When Cd2Zr2P3Cl3 (space group C2/m) (at the lattice parameters of Cd2Ti2P3Cl3) is calculated with PBE+D3(BJ), the computed min. direct gap is 0.608 eV.
When OsPBi (space group Pmn21) is calculated with DFT-PBEsol (remark: doubtful), the mean density of states in a window of roughly ±0.2 eV centred on EF is 0.146 states/eV per atom.
When Hf4S7Se (space group P3m1) is calculated with DFT (LDA) (remark: doubtful: it includes the strain energy of another functional's geometry), the formation energy is -1.73 eV/atom.
When SnGe (space group R-3m) is calculated with DFT-r2SCAN, the atomic volume is 29.1 Å3/atom.
When C54 TiSi2 is calculated with rSCAN, the mean density of states in a window of roughly ±0.2 eV centred on EF is 0.336 states/eV per atom.
When lonsdaleite (C) (space group P63/mmc) (-4.5% biaxial strain in the (10-10) plane) is calculated with RPBE, the atomic volume is 5.3 Å3/atom. In the lab, unstrained C (P63/mmc) shows a volume of 5.66 Å³/atom (diffraction).
We ran DFT-PBEsol on Sr2PbSnO6 (space group P4/mmm) and found that its atomic volume is 14.3 Å3/atom.
When MnNi (space group Amm2) is calculated with DFT-PBEsol, the a is 4.011 Å, the b-axis length is 2.508 Å, the c lattice constant is 4.268 Å, the crystallographic density Dx is 8.791 g/cc, the average distance from each atom to its closest neighbor is 2.462 Å and the distance from manganese to the closest atom in its first coordination shell is 2.462 Å.
We ran DFT-PBEsol on Ti2GeSi3 (space group C222) (remark: doubtful: the average over energy may be far from the value at the Fermi level itself, and can even change the other way) and found that its mean density of states in a window of roughly ±0.4 eV centred on EF is 0.356 states/eV per atom.
We ran PET-OMat-S (machine-learned potential) on pyrite-type PdS2 (space group Pa-3) and found that its atomic volume is 17.6 Å3/atom. When PdS2 (Pbca) is measured, the volume is 18.99 Å³/atom (diffraction).
When Cd2SSe (space group P-4m2) is calculated with DFT-r2SCAN, the atomic volume is 27.0 Å3/atom.
We ran GW (G₀W₀@PBE) on Na3LiS4 (space group P-3m1) ((0001) biaxial strain, ε = -2.4%) and found that its computed energy gap is 2.71 eV.
We ran GFN1-xTB (tight binding) on TiO2-II (space group Pbcn) ((001) biaxial strain, ε = -1%) and found that its atomic volume is 9.0 Å3/atom. In the lab, unstrained TiO2 (P42/mnm) shows a volume of 10.40 Å³/atom (diffraction).
When ZnCr2O4 (space group I41/amd) is calculated with rigid-ion Morse (force field) (remark: doubtful), the atomic volume is 10.4 Å3/atom. In experiments on ZnCr2O4 (Fd-3m), the volume is 10.32 Å³/atom (298 K, diffraction).
We ran DFT-r2SCAN on GeSi5 (space group Pmma) (at 4.5 GPa) and found that its atomic volume is 19.7 Å3/atom.
When γ-Si3N4 is calculated with PBE+D3, the mean clamped-ion dielectric constant is 5.244. Measurements on Si3N4 (P63/m) find an electronic permittivity of 4.
When tetragonal PbTiO3 (space group P4mm) (at 5 GPa) is calculated with MACE-MPA-0 (machine-learned potential), the atomic volume is 12.6 Å3/atom. Experimentally, PbTiO3 (P4mm) at ambient pressure has a volume of 12.67 Å³/atom (158 K, diffraction).
When KLiNb2O6 (space group R32) is calculated with DFT-PBEsol, the conduction-band effective mass is 0.48 m_e.
We ran DFT-r2SCAN on rhombohedral FeF3 (space group R-3c) ((0001) biaxial strain, ε = -1.5%) and found that its computed energy gap is 3.06 eV.
We ran DFT (LDA) on Cs2AuTlI6 (space group P4/mmm) (at 8 GPa) and found that its atomic volume is 32.9 Å3/atom.
We ran DFT-PBEsol on ZrNbCN (space group P4/mmm) and found that its atomic volume is 11.4 Å3/atom.
We ran DFT-PBE on MgCd2Zn2S5 (space group R3m) and found that its a is 4.012 Å, its c lattice constant is 49.56 Å, its crystallographic density Dx is 3.894 g/cc, its average distance from each atom to its closest neighbor is 2.422 Å, its distance from sulfur to the closest atom in its first coordination shell is 2.348 Å and its distance from sulfur to the furthest atom in its first coordination sphere is 2.557 Å.
We ran PET-OMat-S (machine-learned potential) on TaTiSiGe (space group Pm) and found that its formation energy is -0.46 eV/atom.
We ran PET-OMat-S+D3(BJ) (machine-learned potential) on B2NP (space group P-6m2) (at 4 GPa) and found that its atomic volume is 11.8 Å3/atom.